Computed values

Calculations on In$_2$NSb in P$\bar{4}$m2, No. 115 with SCAN yield a volume per atom of 24 A^3/atom.
Calculations on Sn4Ge3C in P-43m (+2.4% uniaxial strain along [111]) with CHGNet 0.3.0 (machine-learned potential) yield a volume per atom of 26 A^3/atom.
Calculations on CSi$_9$ in R3m, No. 160 with PET-OMat-S (machine-learned potential) (remark: without LO-TO splitting) yield a top zone-centre optical mode of 730 cm-1.
Calculations on MnVO$_4$ in Cmcm, No. 63 (+3% uniaxial strain along [100]) with DFT (LDA) yield a DOS within ~0.4 eV of E$_F$ of 0.428 states/eV per atom, a spin polarization P close to the Fermi level of -67.28 %, a largest local magnetic moment (spin contribution) of 1.955 μB, a strain energy per atom of 5.126 meV/atom and a uniaxial stress (tension positive) of 5.304 GPa.
With EAM (force field), we obtain for TiW in Cmmm, No. 65 (-1% biaxial strain in the (001) plane) a strain energy per atom of 4.079 meV/atom and a ⟨σ$_∥$⟩ (tension positive) of -3.959 GPa.
With mBJ, we obtain for Pb$_2$ZrSnO$_6$ in Cm, No. 8 a conduction-band effective mass of 0.47 m0.
Calculations on HgZnSe$_2$ in P3m1, No. 156 with DFT-r2SCAN yield a softest optical mode frequency at q = 0 (negative if unstable) of 30.31 cm-1.
With DFT-PBEsol, we obtain for ZrWO$_5$ in I4mm, No. 107 (at 4.5 GPa) a change in cell volume of -3.395 %.
With PET-OMat-S (machine-learned potential), we obtain for YTi$_2$Si$_2$ in P$\bar{3}$m1, No. 164 a volume per atom of 21 A^3/atom.
With DFT-PBE, we obtain for Li$_2$RhGa in F$\bar{4}$3m, No. 216 (on the lattice of Li2AuGa) (remark: without LO-TO splitting) a top zone-centre optical mode of 369 cm-1.
With DFT-PBEsol, we obtain for Ca$_2$TiSiO$_6$ in P4/mmm, No. 123 (+1% uniaxial strain along [110]) (remark: doubtful) a conduction-band effective mass of 0.54 m0.
With PET-OMat-S (machine-learned potential), we obtain for ZrNbBSi in R3m, No. 160 (remark: without LO-TO splitting) a top zone-centre optical mode of 528 cm-1.
With DFT-HSE06, we obtain for PbBi2SnO6 in R32 (at 6 GPa) a calculated energy gap of 1.7 eV.
Calculations on Ta$_3$NiC$_4$ in Immm, No. 71 with DFT-PBE yield a calculated energy gap of 0.0 eV.
With PET-OMat-S (machine-learned potential), we obtain for NbSiC$_2$ in P6$_3$mc, No. 186 a softest optical mode frequency at q = 0 (negative if unstable) of 78.33 cm-1.
With DFT-PBE, we obtain for ZnSiO3 in Ibam (-0.75% biaxial strain in the (001) plane) a volume per atom of 14 A^3/atom. As measured, unstrained ZnSiO3 (C2/c) has a volume of 11.05 Å³/atom (diffraction).
With WC, we obtain for L12 MnNi3 in Pm-3m a volume per atom of 11 A^3/atom. When it is measured, the volume is 11.60 Å³/atom (diffraction).
Calculations on vanadyl molybdate in P4/n, No. 85 (-2.4% biaxial strain in the (001) plane) with DFT (LDA) (remark: doubtful: it relaxed to a cell whose proportions differ from the given one's by over 8%) yield a volume per atom of 12 A^3/atom. In experiments on unstrained VMoO5 (P4/n), the volume is 13.30 Å³/atom (diffraction).
Calculations on LiScIr$_4$O$_8$ in F$\bar{4}$3m, No. 216 with MACE-MPA-0 (machine-learned potential) (remark: without LO-TO splitting) yield a top zone-centre optical mode of 520 cm-1.
Calculations on AlPt$_2$ in I4/mmm, No. 139 with MACE-MPA-0 (machine-learned potential) (remark: without LO-TO splitting) yield a top zone-centre optical mode of 276 cm-1.
With PW91, we obtain for NbMo$_3$As$_4$ in Pm, No. 6 (+0.5% biaxial strain in the (001) plane) a DOS within ~0.2 eV of E$_F$ of 0.566 states/eV per atom.
With vdW-DF-C09, we obtain for Ge$_4$SSe$_3$ in Pm, No. 6 a m$_h$* (harmonic average over directions) of 0.385 m0.
Calculations on GeSi$_2$O$_6$ in C2, No. 5 with DFT-r2SCAN yield an enthalpy of formation of -2.6 eV/atom.
Calculations on Pt$_5$SSe$_6$Te$_3$ in P3m1, No. 156 (-0.5% biaxial strain in the (0001) plane) with r2SCAN+D3(BJ) (remark: doubtful) yield a unit cell dimension c of 26.46 Å.